DFT results

With r2SCAN+rVV10, we obtain for K₃AuO₂ (space group #72) a cell volume per atom of 19.9 Å^3/atom.

With PBE, we obtain for K₂Ni₂CrF₉ (space group #99) a cell volume per atom of 13.8 Å^3/atom.

With r2SCAN, we obtain for MoTc (space group Pm-3m) a cell volume per atom of 15.0 Å^3/atom.

Calculations on CsReN₂S (space group #57) with r2SCAN yield a cell volume per atom of 26.0 Å^3/atom.

With PBE, we obtain for K₈Te₇ (space group #187) a cell volume per atom of 43.1 Å^3/atom.

Calculations on Ce₂AlGe₂ (space group #127) with r2SCAN yield a cell volume per atom of 23.3 Å^3/atom.

With r2SCAN, we obtain for ThNpCN (space group #129) a cell volume per atom of 17.0 Å^3/atom.

Calculations on TiNiAs (space group #62) with PBE yield a cell volume per atom of 13.9 Å^3/atom.

Calculations on V₆O₇ (space group #225) with r2SCAN yield a cell volume per atom of 9.4 Å^3/atom.

With r2SCAN+rVV10, we obtain for K₃TiS₄ (space group #12) a cell volume per atom of 29.5 Å^3/atom.

With r2SCAN+rVV10, we obtain for Ti2Ta3C4F (space group P-3m1) a cell volume per atom of 11.3 Å^3/atom.

With r2SCAN, we obtain for clinopyroxene NaTiSi₂O₆ a cell volume per atom of 11.0 Å^3/atom. Experimentally, it has a volume of 10.93 Å³/atom (210 K, diffraction).

Calculations on RbNbO3 (space group Pm-3m) with r2SCANh yield a cell volume per atom of 13.1 Å^3/atom. Experiment gives RbNbO3 (P-1) a volume of 17.24 Å³/atom (diffraction).

With PBE, we obtain for Gd₅H₇S₄ (space group #160) a cell volume per atom of 14.3 Å^3/atom.

With r2SCAN+rVV10, we obtain for NaPd₂AlO₆ (space group #12) a cell volume per atom of 12.4 Å^3/atom.

Calculations on Tc3Pd (space group P63/mmc) with r2SCAN yield a cell volume per atom of 14.3 Å^3/atom.

With r2SCAN, we obtain for Hf₄N₃ (space group #166) a cell volume per atom of 13.2 Å^3/atom.

Calculations on delafossite AgAlO₂ (space group #166) with PBE yield a cell volume per atom of 11.4 Å^3/atom. As measured, AgAlO2 (P63/mmc) has a volume of 11.09 Å³/atom (diffraction).

Calculations on Tl5Te2Br (space group I4/mcm) with PBE yield a cell volume per atom of 35.5 Å^3/atom.

Calculations on K₂ReI₆ (space group #14) with r2SCAN+rVV10 yield a cell volume per atom of 38.3 Å^3/atom. Experiment gives K2ReI6 (Pc) a volume of 38.75 Å³/atom (295 K, diffraction).

Calculations on Ba₂MnNbO₆ (space group #139) with r2SCAN+U+rVV10 yield a cell volume per atom of 13.3 Å^3/atom.

With r2SCAN, we obtain for CaPt₂O₄ (space group #131) a cell volume per atom of 13.2 Å^3/atom.

With r2SCAN, we obtain for Nb₉B₂C₇ (space group #65) a cell volume per atom of 11.3 Å^3/atom.

With r2SCAN+rVV10, we obtain for RbCl₃ (space group #123) a cell volume per atom of 39.3 Å^3/atom.

With PBEsol, we obtain for HgPdV₂S₄ (space group #12) a cell volume per atom of 16.5 Å^3/atom.

With r2SCAN, we obtain for ScB₂ (space group #227) a cell volume per atom of 9.5 Å^3/atom. When ScB2 (P6/mmm) is measured, the volume is 10.08 Å³/atom (diffraction).

With r2SCAN, we obtain for KNaB₂S₄ (space group #2) a cell volume per atom of 20.8 Å^3/atom.

With r2SCAN, we obtain for HfW3O8 (space group Pm) (no spin) a cell volume per atom of 11.4 Å^3/atom.

With r2SCAN+rVV10, we obtain for Sr₂BN₂Br (space group #166) a cell volume per atom of 21.4 Å^3/atom.

With r2SCAN, we obtain for B2 HfCo (space group #221) (no spin) a cell volume per atom of 15.3 Å^3/atom. Measurements on HfCo (Pm-3m) find a volume of 15.84 Å³/atom (diffraction).

Calculations on La₂Cr₂O₅N (space group #1) with r2SCAN+rVV10 yield a cell volume per atom of 11.6 Å^3/atom.

With r2SCANh, we obtain for CsTlO₂ (space group #166) a cell volume per atom of 18.1 Å^3/atom.